DFT results

Experiment gives MgO2 (Pa-3) a density of 3.3 g/cm³. Experiment gives MgO2 (Pa-3) a = 4.839 Å (nanostructure, powder XRD matched to a JCPDF card). At the HSE06 level, cubic MgO<sub>2</sub> shows a unit-cell parameter a of 4.834 angstrom, a D<sub>calc</sub> of 3.312 g/cm^3, an avg. NN distance r<sub>NN</sub> of 1.667 angstrom and a smallest interatomic separation of 1.460 angstrom.